Simulation summary

According to GGA-PBEsol, monoclinic AgCu₃O₂ (P2) has a minimum optical phonon frequency ω_min at the Γ point (imaginary modes negative) of 28.11 cm⁻¹.
At the r2SCAN+D3(BJ)-ATM level, trigonal BaCu₂GeS₄ (P3₁21) (under 3 GPa pressure) shows a total (electronic + ionic) dielectric constant of 9.8.
At the r²SCAN level, tetragonal CaInAlSe₄ (I4̄) (remark: doubtful) shows a harmonic average of the effective mass of holes over crystal directions of 1.297 m_e.
At the LDA level, cubic Pd₃Zn (Pm3̄m) (+1.5% (001) biaxial strain) shows a density of states N(E) averaged over approximately E_F ± 0.2 eV of 0.992 states/eV per atom, a mean carrier speed at the Fermi energy of 3.674 10⁵ m/s, an E_strained − E_unstrained of 2.106 meV/atom and an avg. in-plane stress (+ = tension) of 1.311 GPa.
In the lab, YCu4Ag (F-43m) shows a Debye temperature of 294 K (calorimetric, relaxation calorimetry). At the GGA-PBEsol level, cubic YCu₄Ag (F4̄3m) shows an orientationally averaged unscreened plasma frequency of 3.240 eV, an orientation-averaged ρλ product of 17.58 10⁻¹⁶ Ω m², a Hill-averaged Poisson ratio of 0.349, a v_L (polycrystal) of 4.596 km s⁻¹, a transverse elastic wave velocity in the polycrystal of 2.215 km s⁻¹ and a Debye temperature derived from elastic moduli of 304.0 K.
At the SOGGA11 level, SrTa2Si2C (P4/mmm) (remark: without LO-TO splitting) shows a highest optical phonon frequency at Γ of 627 cm⁻¹.
Experiment gives BaSi2 (orthorhombic, Pnma) a highest zone-centre phonon of 486 cm⁻¹ (film, Raman microscopy). According to r²SCAN, cubic barium silicide (ε_biax = +2% in the (111) plane, all other strains zero) (remark: without LO-TO splitting) has a highest optical phonon frequency at Γ of 331 cm⁻¹.
According to GGA-PBEsol, trigonal Mg₂BeZn₃Te₆ (P3m1) has a harmonic average of the effective mass of holes over crystal directions of 0.300 m_e, a shear modulus (VRH average) of 19.06 GPa, an E_Hill of 50.18 GPa, a C11 of 73.89 GPa and a C12 of 30.86 GPa.